Computed values

With hybrid DFT (HSE06), we obtain for CrTh₂TiN₆ (space group R3, #146) a calculated minimum direct energy gap of 1.72 eV. Calculations on Hg3Ge3Si5O17 (space group P1) with DFT (r2SCAN) yield a formation enthalpy of -2.20 eV atom⁻¹. Calculations on Mg₆PdAl₂ (space group P6̄2m, #189) (compare: mixture) with LDA against the same mixture yield a LDA energy relative to the mixture of competing phases of 55 meV per atom. With r²SCAN+rVV10, we obtain for LiCdSb (space group Pnma, #62) a CBM effective mass of 0.14 mₑ. In the lab, Zr2Co (I4/mcm) shows a volume of 18.62 Å³/atom (diffraction). Calculations on Zr2Co (space group I4/mcm) with r²SCAN+rVV10 yield a mean atomic volume of 18.4 Å3/atom. Calculations on CsTaMoO6 (space group Ima2) with G₀W₀@r²SCAN yield a one-shot GW gap Eg to which the spectrum is adjusted of 4.38 eV and a calculated G₀W₀ quasiparticle band gap of 4.38 eV. Calculations on Ca₂Au₂BiSb (space group P3m1, #156) with DFT (r2SCAN) yield a formation enthalpy of -0.84 eV atom⁻¹. With DFT (r2SCAN), we obtain for Re₂TcB₄C (space group P6̄m2, #187) a D_calc of 11.80 g/cc, an energy above the lowest-energy combination of other phases of 35 meV per atom, a cohesive energy of 7.05 eV atom⁻¹ and an electronic density of states at the Fermi level N(EF) of 0.23 per eV per atom.